DFT results

Er2NCl2 (P-3m1) by rev-vdW-DF2 (remark: 4f levels left out) → calculated E_gap 0.00 eV
Al22GdO34 (P-1) by r2SCAN with independent particles and HSE06's gap, at long wavelengths → independent-particle birefringence Δn in the long-wavelength limit 0.089, index of refraction n(λ → ∞) at the independent-particle level 1.68
Cu3PSe4 (I-42m) by DFT (r2SCAN) → modulus of rigidity 30 GPa, Young's modulus E 79 GPa
In3Se4 (R-3m) by r2SCAN+rVV10 → cell volume per atom 25.2 Å³/atom
MoSc2O6 (P4_2/mnm) by r2SCAN+U → magnetic moment 0.00 μ_B/atom
ScGe2 (Cmcm), compare: mixture by DFT (PBEsol) → E_g (PBEsol) 0.00 eV [experimental value: band gap 0 eV (a metal, no gap)]
Ra4Hf3TiO12 (P4/mmm) by r2SCAN with the gap of HSE06, with independent particles → extinction coefficient κ of the film at a wavelength of 532 nm 0.00, Re(ñ) of the film at 532 nm 2.17
Hg2Ge2AsP3 (C2) by hybrid DFT (HSE06) → calculated smallest direct gap 0.49 eV
CdCu2GeSe2S2 (Pmn2_1) by DFT (r2SCAN) → magnetic moment 0.00 μ_B/atom
Ga2Bi5O12 (C2/m) by r2SCAN, for the best-conducting or the mean polarisation (remark: above a zero of ε1 at 0.59 eV that is too damped to count) → lowest plasmon energy (best-conducting or mean polarization) 19.38 eV
In3Sr4 (R-3) by linear response in r2SCAN → electron-phonon coupling constant 0.59
Y3NiGe2 (Pnma) by Meep, on r2SCAN+rVV10 → wire-grid PER at 193 nm 20.2 dB, TM transmittance of the wire-grid polarizer at 193 nm 30 %
Heusler FeCo2Ge by DFT (r2SCAN) → modulus of rigidity 102 GPa, Young's modulus E 265 GPa
NiGeO3 (R-3) by hybrid DFT (HSE06) → calculated smallest direct gap 4.86 eV
YMg2In3 (Cmmm) by r2SCAN with the coupling to phonons → γ (r2SCAN, with SOC correction if any) 6.91 mJ/(mol K²)
MgRh2 (P63/mmc) by r2SCAN+rVV10 → transport spin polarization (negative if minority spins dominate) 0.00 %, RMS Fermi velocity v_F,rms 4.72 10⁵ m/s, lowest Drude plasma frequency in any crystal direction 3.39 eV, resistivity–MFP product 10.7 10⁻¹⁶ Ω m², ρλ along the best axis 9.2 10⁻¹⁶ Ω m², product of bulk resistivity and mean free path along the least favourable axis 16.3 10⁻¹⁶ Ω m²
TiTaSb (I4/mmm), (001) surface by DFT (r2SCAN) → surface energy σ 0.82 J/m²
Bi3In5(100) surface (I4/mcm) by r2SCAN+rVV10 → surface energy σ 0.49 J/m²
NdCu4Hg (F-43m) by DFT (PBEsol) → bulk modulus K 117 GPa
MgBi4O9 (P2/c) by DFT (r2SCAN) → energy separation to the next conduction band at the CBM 1.07 eV, minimum VB1–VB2 splitting over states near the VBM 0.00 eV, minimum eigenvalue of the hole effective-mass tensor 1.82 m_0, maximum eigenvalue of the hole effective-mass tensor 9.55 m_0, magnitude of the exchange splitting of the valence band edge 0.00 eV, energy separation between the highest and second-highest valence bands at the VBM k-point 0.10 eV
MnLiN2 (I-42d) by DFT (r2SCAN) → magnetic moment 0.00 μ_B/atom
YPtBi (F-43m) by DFT (PBEsol) → magnetic moment 0.00 μ_B/atom
Cd4Rb3 (Cmcm) by r2SCAN+rVV10 → E_form -0.03 eV/atom
InCoLa4 (F-43m) by r2SCAN+rVV10 (remark: the magnetic order is undecided) → magnetic moment 0.00 μ_B/atom
ScBiO4 (P2/c), temperature: 300, mass of: Bi, mass: 45.0 by Boltzmann equation in r2SCAN, with Bi's mass set to 45 → relative coherence contribution to the lattice thermal conductivity at room temperature (BTE, r2SCAN, one element's mass changed) 3.07 %, four-phonon contribution to the total scattering rate of heat-carrying phonons at room temperature with one element's mass modified (BTE, r2SCAN) 3.2 %, phonon mean free path at 50% cumulative lattice thermal conductivity at room temperature (BTE, r2SCAN, one element's mass changed) 39.8 nm, κ_L along a at room temperature (BTE, r2SCAN, one element's mass modified) 14.22 W/m·K, phonon thermal conductivity along the b axis at room temperature from r²SCAN Boltzmann transport calculations with the mass of one atomic species modified 13.49 W/m·K, κ_L along c at room temperature (r2SCAN BTE, mass of one atomic species changed) 15.44 W/m·K
orthorhombic CeBaO3 (Pnma) by hybrid DFT (HSE06) → calculated E_gap 4.18 eV [experimental value: optical gap 3.1 eV (powder, onset of absorption edge, air-annealed, optical transmission)]
ZrS (P4/nmm) by DFT (r2SCAN) → cell volume per atom 18.0 Å³/atom [experimental value: volume 19.88 Å³/atom (diffraction)]
AlFe6B2 (Immm) by DFT (r2SCAN) → E_form -0.15 eV/atom
NaLiMgS2 (P3m1) by PBEsol, with HSE06's band energies → percentage of hole resistivity due to acoustic phonon scattering (rounded to the nearest 5%) 5 %, hole transport lifetime τ_tr 5 fs, mobility of holes in the c direction for tetragonal, trigonal or hexagonal symmetry 1 cm² V⁻¹ s⁻¹, full-matrix-element hole mobility along the axis where it is largest 6 cm² V⁻¹ s⁻¹, abs(S) at n_h = 10¹⁸ cm⁻³ (same model) 580 μV K⁻¹, m*_DOS,h (HSE06 bands) 2.45 m_0
CdMg2S3 (Cc) by hybrid DFT (HSE06) → calculated smallest direct gap 3.63 eV
BaAs8 (P-1) by hybrid DFT (HSE06) → calculated E_gap 0.93 eV
ZnCa5O6 (C2/m), temperature: 300, grain: 20 by Boltzmann equation in PBEsol → average fractional linewidth Γ/ω at room temperature from the phonon BTE with PBEsol force constants 22.38 %